Simulation summary

| compound | symmetry | system | theory | remark | result | experiment |
|---|---|---|---|---|---|---|
| Li2MnCoAs2 | P-4m2 | (001) surface, 12.4 Å film | DFT (PBE) | doubtful | mean nearest-neighbour distance 2.512 Å; vertical distance between the film's topmost and bottommost nuclei 10.23 Å; shortest nearest-neighbor distance 2.405 Å | - |
| Ni4Mn4Co4CuFe3 | #107 | - | DFT (PBEsol) | doubtful: it includes the strain energy of another functional's geometry | ΔHf 0.06 eV atom⁻¹ | - |
| 1T-TiS2 | #164 | V_Ti^×, 27-atom cell | r2SCAN+D3(BJ) | doubtful: the average over energy may be far from the value at the Fermi level itself, and can even change the other way | electronic density of states near the Fermi level (within about 0.4 eV) 0.067 states/eV per atom | - |
| ordered Si0.5Ge0.5 | #45 | - | r2SCAN meta-GGA | - | a 6.787 Å; b-axis length 6.795 Å; c lattice constant 6.791 Å; calculated density 4.272 g/cm3; mean nearest-neighbour distance 2.368 Å; shortest distance between non-H atoms 2.368 Å | - |
| scheelite-type HfSiO4 | I41/a | (001) surface, 5.3 Å film | DFT (PBE) | - | ionization potential (IP) 7.38 eV | - |
| monoclinic WZnO4(001) surface | - | 12.3 Å film | CHGNet 0.3.0 (machine-learned potential) | - | surface energy σ 0.77 J/m2 | - |
| ScBN2 | #12 | - | PET-OMat-S (machine-learned potential) | - | mean atomic volume 9.4 Å³ per atom | - |
| ordered Mg0.75Zn0.25O(11-20) surface | #156 | 8.0 Å film | DFT-LDA | - | mean nearest-neighbour distance 1.909 Å; vertical distance between the film's topmost and bottommost nuclei 6.420 Å; shortest nearest-neighbor distance 1.844 Å | - |
| MnCoAl2 | - | (110) film, about 8 Å thick | DFT (PBEsol) | - | workfunction 4.77 eV | - |
| Ga2BaAs2 | #14 | - | DFT (PBE) | - | mean atomic volume 26.9 Å³ per atom | volume 25.62 Å³/atom (200 K, diffraction) |
| Zn2MnCa(100) surface | #129 | 4.0 Å film | DFT (PBEsol) | - | workfunction 2.73 eV | - |
| Ta2W2S3Te5 | #156 | - | rVV10 | - | electronic density of states near the Fermi level (within about 0.4 eV) 0.527 states/eV per atom | - |